Calculated properties

## InTeS (P21/c), (001) surface, 13.2 Å film
r²SCAN results
VBM depth below vacuum: 5.56 eV

## orthorhombic SnSe (#62), 2D sheet, 2 layers
r²SCAN+rVV10 results
VBM depth below vacuum: 4.64 eV
measured: SnSe (orthorhombic (GeS-type, Pnma)): ionisation energy 4.92 eV ((100) face, XPS secondary cut-off)

## ZrTaN₃ (#62), (001) face, 12.0 Å film
r²SCAN+rVV10+SOC results
VBM depth below vacuum: 5.18 eV

## RhSbSe₄, P-on-Se substitution (next to 1 Rh and 2 Sb) in a sheet, 1 in 24
HSE06 results
VBM depth below vacuum: 6.08 eV

## CaHfO3 (R-3), (11-20) surface, 8.3 Å film
r²SCAN+D3(BJ)-ATM results
VBM depth below vacuum: 6.39 eV

## Cs2KI3, (11-20) film, about 10 Å thick ({110} on the underlying cubic axes), with Rb for the outermost Cs
SG4 results
VBM depth below vacuum: 5.21 eV

## ScSeCl, 2D sheet
MS-PBEl results
VBM depth below vacuum: 6.15 eV

## CoCl₃ (#148), 2D sheet, 3 layers
HSE12s results
VBM depth below vacuum: 8.49 eV

## InGaAl2P2Sb2 (Cm), (010) surface, 8.3 Å film
HSE06@PBE results
VBM depth below vacuum: 4.98 eV

## LaCrS3 (Pnma), (001) surface, 13.0 Å film
optB88-vdW results
VBM depth below vacuum: 4.63 eV

## ordered CdSe₀.₆Te₀.₄ (#160), (010) face, 6.6 Å film
r²SCAN results
VBM depth below vacuum: 5.71 eV

## CsRbPdSe₂ (#44), (010) face, 19.0 Å film
PBEsol results
VBM depth below vacuum: 3.91 eV

## Cu₂AlBS₄ (#82), (100) face, 10.1 Å film
HSE06 results
VBM depth below vacuum: 6.25 eV

## NaNpCO₅ (#31), (100) face, 9.7 Å film
HSE06 results
VBM depth below vacuum: 3.01 eV

## Sr₂SeBr₂ (#166), 2D sheet, 1 layer
HSE12 results
VBM depth below vacuum: 7.58 eV

## In₄GaAs₄Sb (#119), (100) face, 6.5 Å film
HSE06 results
VBM depth below vacuum: 4.91 eV

## CaAg₂Se₂ (#164), (112̄0) face, 6.4 Å film
HSE06 results
VBM depth below vacuum: 5.23 eV

## Pb₄SnS₃Se₂ (#44), (100) face, 8.4 Å film
HISS+SOC results
VBM depth below vacuum: 5.16 eV

## HfSn2Se6 (P-31m), sheet, 3 layers
HSE06+D3 results
VBM depth below vacuum: 6.70 eV

## SbSe2 (C2/m), sheet, 2 layers
rMGGAC results
VBM depth below vacuum: 5.44 eV

## NaAcPb₂S₄ (#139), (100) face, 8.9 Å film
HSE06 results
VBM depth below vacuum: 4.70 eV

## Cd2Hg2STe3 (R3m), (11-20) surface, 4.5 Å film
r²SCAN results
VBM depth below vacuum: 5.53 eV

## VSe₂H, 2D sheet
HISS results
VBM depth below vacuum: 6.62 eV

## CsZnAs (#187), (112̄0) face, 8.4 Å film
HISS+SOC results
VBM depth below vacuum: 3.74 eV

## AsSeCl, neutral Cl vacancy defect in a sheet, 36-atom cell
PBEsol+D3(BJ) results
remark: doubtful
VBM depth below vacuum: 4.64 eV

## ScCuSe2 (C2/m), (110) surface, 11.1 Å film
BEEF-vdW results
VBM depth below vacuum: 5.50 eV

## ScIn2N3 (P3m1), (11-20) surface, 7.0 Å film
TASK results
VBM depth below vacuum: 4.47 eV

## GaB₃N₃P (#156), (112̄0) face, 5.8 Å film
HSE06 results
VBM depth below vacuum: 5.26 eV

## KNa₂P (#59), (010) face, 9.6 Å film
r²SCAN+D3(BJ) results
VBM depth below vacuum: 2.63 eV

## CdO, (101) slab, about 10 Å thick, with Hg for the outermost Cd
PBEsol results
VBM depth below vacuum: 5.90 eV

## Ge₂Sb₂SeTe₄ (#8), (010) face, 5.9 Å film
PBEsol results
VBM depth below vacuum: 4.46 eV

## GaAl₃P₂As₂ (#156), (112̄0) face, 9.8 Å film
TASK results
VBM depth below vacuum: 5.75 eV